Simulation summary

LDA predicts that Cs4Rb2PAs in P-6m2 has a near-Fermi-level density of states (DOS, window half-width ≈ 0.2 eV) of 0.485 states/eV per atom.
PBEsol predicts that Co2FeAl in Fm-3m (-2% biaxial strain in the (001) plane) has a mean atomic volume of 11.0 A^3/atom.
r²SCAN predicts that Sr2Ga2Al2TeS7 in Cm (-2.4% uniaxial strain along [100]) has an a-axis lattice constant of 10.60 angstrom, a lattice constant b of 10.73 angstrom, a lattice parameter c of 6.063 angstrom, a mass per unit volume of 3.474 g/cm^3, an average distance from each atom to its closest neighbor of 2.405 angstrom and a minimum first-shell coordination distance d_min of S of 2.263 angstrom.
LDA predicts that K3NaZn2Se4 in Cm has a calculated bandgap of 1.99 eV.
MACE-MPA-0 (machine-learned potential) gives NbPtZn in Cmcm (remark: doubtful: it relaxed to a cell whose proportions differ from the given one's by over 8%) a lowest zone-center optical phonon frequency (negative if imaginary) of 68.15 cm-1.
PET-OMat-S (machine-learned potential) gives Pd4Si in Cmmm a lowest zone-center optical phonon frequency (negative if imaginary) of 86.04 cm-1.
rVV10 gives Rb4SSe in R-3m a lowest zone-center optical phonon frequency (negative if imaginary) of 42.00 cm-1.
LDA gives 3R-molybdenum disulphide (at 2 GPa) (remark: without LO-TO splitting) a highest optical phonon frequency at Γ of 472 cm-1. In the lab, MoS2 (P63/mmc) at ambient pressure shows a highest zone-centre phonon of 470 cm⁻¹ (300 K, infrared reflectivity).
r²SCAN+rVV10 predicts that HfNbSe2Te2 in P-3m1 (remark: doubtful: it includes the strain energy of another functional's geometry) has a ΔH_f of -0.89 eV per atom.
AM05 predicts that Ti2Pt2GeSi in R3m (-2.25% uniaxial strain along [0001]) has a calculated minimum direct band gap of 1.143 eV.
PET-OMat-S (machine-learned potential) gives Ti2TaAlC2 in P6_3mc a ΔH_f of -0.77 eV per atom.
HSE06 predicts that SrAgLiGe2 in I-4m2 (remark: without LO-TO splitting) has a highest optical phonon frequency at Γ of 338 cm-1.